DFT results

According to r2SCAN+U, monoclinic KVSi2O6 in C2/c has an energy of formation of -2.8 eV/atom.
According to GGA-PBE, rhombohedral SiB13N in R3m has a volume of 8 Å³/atom.
According to GGA-PBE, hexagonal Sc2WB6 in P6_3/mmc has a volume of 9 Å³/atom.
In the lab, Fe3O4 (Fd-3m) shows a cohesive energy of 4.9808 eV per atom (298 K). In the lab, Fe3O4 (cubic, Fd-3m) shows a density of 5180 kg/m³ (293 K). According to r2SCAN+rVV10, orthorhombic Fe3O4 in Imma has a density of 5.31 g/cm³, an energy above competing phases of -26 meV/atom, a cohesive energy of 5.42 eV/atom and a states at Fermi level of 0.34 per eV per atom.
Experiment gives Fe2VO4 (cubic inverse spinel, Fd-3m) a saturation moment per atom of 0.1043 μB (powder, 77 K, magnetometry). At the r²SCAN level, Fe2VO4 in Imm2 shows a net moment of 0.3 μB/atom.
At the r²SCAN level, hexagonal CaPt3BeGe in P-6m2 shows an energy of formation of -0.8 eV/atom.
At the r²SCAN level, triclinic La3Fe2Re2O12 in P1 shows an energy of formation of -2.5 eV/atom.
According to r²SCAN, PrMg5Pt4 in Amm2 has a volume of 19 Å³/atom.
According to HSE, orthorhombic SrB2O4 in Aea2 has a calculated band gap of 7.0 eV.
According to r2SCANh, Zn2SiS4 in I-4 has a calculated least direct gap of 4.02 eV, a density of 3.40 g/cm³ and an energy above competing phases of 27 meV/atom.
At the GGA-PBE level, orthorhombic HBSO5 in I2_12_12_1 shows a volume of 11 Å³/atom.
According to r²SCAN, tetragonal Mn2Ni4GaSn in P4/mmm has a volume of 13 Å³/atom.
At the r2SCAN+U level, rhombohedral LiSr2NiO6 in R-3m shows a volume of 11 Å³/atom.
At the r²SCAN level, TaNiPt in P3112 shows a volume of 14 Å³/atom.
According to r²SCAN, rhombohedral Na3Au3Sb2 in R-3m has a volume of 25 Å³/atom.
At the r²SCAN level, orthorhombic HfIr in Cmcm shows a density of 17.26 g/cm³, a cohesive energy of 7.80 eV/atom and a states at Fermi level of 0.312 per eV per atom.
According to HSE, trigonal KPtIO6 in P312 has a calculated least direct gap of 3.93 eV.
At the optB86b-vdW level, CaHfPt2Sb2 in P-4m2 shows a density of 10.44 g/cm³ and an energy above competing phases of -49 meV/atom.
At the r2SCAN+U level, CsMn2GaO6 in Cmcm shows a density of 4.38 g/cm³ and an energy above competing phases of -55 meV/atom.
At the r²SCAN level, hexagonal Cr2BeB3 in P6_3/mmc shows a volume of 7 Å³/atom.
At the r2SCAN+rVV10 level, orthorhombic CsAgHgTe2 in Cmme shows a net moment of 0.0 μB/atom.
At the r2SCANh level, Cu4SiAs2P6 in P-1 shows an energy of formation of -0.1 eV/atom.
At the r²SCAN level, monoclinic NiTeO4 in P2_1/c shows a bulk modulus of 167 GPa.
In experiments on Mo2C (hexagonal (L'3), P63/mmc), the density is 9.2 g/cm³ (X-ray density). In experiments on Mo2C (β, hexagonal, P63/mmc), the cohesive energy is 7.18 eV per atom (atomization energy from thermochemical data at 298 K). At the GGA-PBE level, orthorhombic Mo2C in Pnnm shows a density of 9.03 g/cm³, an energy above competing phases of -57 meV/atom, a cohesive energy of 6.97 eV/atom and a states at Fermi level of 0.59 per eV per atom.